crystal & symmetry & system & theory & remark & net magnetization [μB/atom] & expt. \\
\hline
Ce2PdZnO6 & #148 & - & LDA (VWN) & - & 0.19 & - \\
ScCo2Al & #225 & cell parameters taken from ScCo2Sn & HSE06 & - & 0.83 & - \\
FeIr5 & #65 & - & r2SCAN & - & 0.00 & - \\
SrCu2F6 & #162 & - & AK13 & - & 0.22 & - \\
Ta2WVS8 & Pmm2 & - & r2SCAN+D3(BJ) & - & 0.16 & - \\
cubic MnZrF6 & - & (001) biaxial strain, ε = -1% & PBEsol & - & 0.62 & - \\
Cs2CoCl4F2 & #139 & - & PBEsol & - & 0.11 & - \\
BaIrPdO6 & #149 & (0001) biaxial strain, ε = -0.8% & BLYP & - & 0.33 & - \\
Mn3Ga2Al & #65 & under +4.5% shear between [010] and [001] & mBEEF & - & 1.40 & - \\
L10 CoPt & - & - & BEEF-vdW & - & 1.15 & net moment 1.2 μB/atom \\
TaPd2Ni & #123 & (001) biaxial strain, ε = -3.6% & r2SCAN & - & 0.19 & - \\
FeAuBi3 & #11 & - & PBEsol & - & 0.35 & - \\
pyrochlore Lu2V2O7 & - & at p = 12 GPa & AM05 & - & 0.18 & Lu2V2O7 (Fd-3m): net moment 0.176 μB/atom (at 5 K, by magnetisation measurements, on a polycrystal) \\
NiMoO3 & R-3 & +2% biaxial strain in the (0001) plane & PBEsol+SOC & - & 0.20 & - \\
La2Co2O3S2 & #139 & - & HSE06 & not the ground state & 0.67 & - \\
Y2RuFeZn & Imm2 & - & PBEsol & - & 0.30 & - \\
MnCu & #123 & cell parameters taken from MnPd & OFR2 & - & 0.00 & - \\
FePdPt2 & P4/mmm & -0.75% uniaxial strain along [110] & N12 & - & 1.05 & - \\
TaNiCo2Cu2 & #44 & - & r2SCAN+rVV10 & - & 0.40 & - \\
Y3MoO6 & R-3 & - & WC & - & 0.30 & - \\
Ba2V2Se2OF2 & #139 & uniaxial ε_[100] = +1.5%, ε⊥ = 0 & r2SCAN & not the ground state & 0.67 & - \\
CoP2O6 & P-31m & - & EV93 & not the ground state & 0.33 & - \\
Ta4CoCuAl4 & #38 & - & HSE12 & - & 0.20 & - \\
Fe5Ga & #12 & - & HSE06 & - & 2.34 & - \\